Calculated properties

Within OFR2, IrRh2Pt12 (space group #87) is found to have a N(E) within ~0.4 eV of EF of 1.516 states/eV per atom.

Within HSE06, potassium oxopentachloromolybdate(V) (space group #107) (-3% [100] uniaxial strain) is found to have a calculated Eg of 2.50 eV.

Within LDA, Al5AsSb4 (space group I-4) is found to have a volume of 27.5 Å^3/atom.

Rb3OsSe4 (space group I4/mmm) was studied in SCAN+rVV10, where its calculated Eg equals 0.00 eV.

Mg2Hg3ZnS6 (space group P3m1) (at 1 GPa) was studied in r²SCAN0, where its calculated Eg^dir equals 2.397 eV.

Within PET-MAD-S 1.6 (machine-learned potential), CdGa4Sb4Se (space group R3m) (remark: without LO-TO splitting) is found to have a top zone-centre optical mode of 234 cm-1.

Within r²SCAN, YNi4InAl2 (space group #166) is found to have an elastic stiffness coefficient c33 of 90.56 GPa, an elastic stiffness coefficient c44 of 34.07 GPa, an isotropic Poisson ratio (VRH) of 0.290, a polycrystalline P-wave velocity of 4.700 km s⁻¹, an aggregate shear-wave velocity VS of 2.558 km s⁻¹ and a Debye temperature from elastic constants of 340.0 K.

Within HSE06+BSE, Ca2H3Br (space group #164) (uniaxial [0001] strain of +1.6%, laterally clamped) is found to have a 589 nm refractive index with excitonic contributions included of 2.403.

Within SevenNet-l3i5 (machine-learned potential), Mn4GaTl (space group #65) (remark: doubtful: it relaxed to a cell whose proportions differ from the given one's by over 8%; without LO-TO splitting) is found to have a top zone-centre optical mode of 249 cm-1.

In3Ga3Sb5As (space group #6) was studied in r²SCAN, where its formation energy from the elements equals -0.17 eV/atom.

potassium cobalt fluoride (space group #123) was studied in r²SCAN, where its lattice constant a equals 4.019 angstrom, its c lattice constant equals 4.061 angstrom, its ρ equals 3.924 g/cm3, its average nearest-neighbor distance equals 2.180 angstrom, its shortest center-to-vertex distance in the K coordination polyhedron equals 2.842 angstrom and its maximum distance from K to its first-shell neighbors equals 2.857 angstrom. When KCoF3 (cubic perovskite, Pm-3m) is measured, the density is 3.821 g/cm³ (298 K, X-ray density).

MnMoF6 (space group #194) was studied in PBEsol, where its N(E) within ~0.4 eV of EF equals 0.862 states/eV per atom, its spin polarisation near the Fermi level equals -10.40 % and its max. atomic spin moment ms equals 4.659 μ_B.

YScNb2Si2 (space group Ima2) was studied in PBEsol, where its N(E) within ~0.4 eV of EF equals 0.764 states/eV per atom.

Ag8Co (space group #139) was studied in PBEsol+SOC (remark: not the ground state), where its total magnetic moment per atom equals 0.18 μB/atom.

Fe3In (space group P63/mmc) was studied in SevenNet-0 (machine-learned potential), where its formation energy from the elements equals 0.05 eV/atom.

rosiaite (lead metaantimonate) (at 7.5 GPa) was studied in GLLB-SC, where its electron band mass equals 0.48 mₑ.

Within LDA (VWN), IrAgCu2Al4 (space group #156) is found to have a N(E) within ~0.2 eV of EF of 0.235 states/eV per atom.

Within HSE06, PbGe3Te4 (space group #160) (at 3 GPa) is found to have a calculated Eg of 0.68 eV.

Within r²SCAN, YRu2Cu3 (space group P6/mmm) is found to have a ρ of 8.757 g/cm3, an average nearest-neighbor distance of 2.576 angstrom, a lattice constant a of 4.958 angstrom, a c lattice constant of 4.290 angstrom and a ⟨dNN⟩ (Cu site, 8-fold coordination) of 2.529 angstrom.

Fe3Ge (space group #223) was studied in r²SCAN, where its calculated Eg equals 0.00 eV.

2H-tantalum disulfide (biaxially strained by +0.5% in the (0001) plane) was studied in LDA, where its volume equals 18.0 Å^3/atom. Experiment gives unstrained TaS2 (P63/mmc) a volume of 19.18 Å³/atom (diffraction).

Within PBEsol+DMFT, 2H-MoS2 (space group P63/mmc) (at 2 GPa) is found to have a largest long-lived d-shell local moment in the paramagnetic state of 0.085 μ_B and a largest instantaneous d-shell magnetic moment of 1.724 μ_B.

Ti2TaMoNi2 (space group #99) was studied in PBEsol, where its calculated Eg equals 0.00 eV.

Within PBEsol, a two-dimensional crystal of gallium(III) telluride is found to have an ionization potential (IP) of 4.59 eV.